First-principles data

PbCdSeTe [R3m] by AM05 => formation enthalpy -0.4 eV atom⁻¹
HfSnS4 [P3m1] by PBE+D3(BJ) => cell volume per atom 22 Å³ per atom
MgSiN2 [P3m1] by PET-MAD-S 1.6 (machine-learned potential) => second-order elastic constant C44 73.37 GPa, ν_VRH 0.240, v_L (polycrystal) 9.619 km s⁻¹, S-wave velocity of the polycrystalline material 5.623 km s⁻¹, Debye characteristic temperature from elastic data 839.8 K [measured: MgSiN2 (Pna21): Poisson's ratio = 0.246 (powder), longitudinal speed of sound = 10.33 km/s (polycrystal), transverse speed of sound = 5.99 km/s (polycrystal), Debye temperature = 900 K (polycrystal, from elastic constants)]
MnFe2Pd4Ni5 [Pmm2] by SevenNet-l3i5 (machine-learned potential) => lowest optical-branch frequency at the BZ center (negative for an imaginary mode) 78.42 cm-1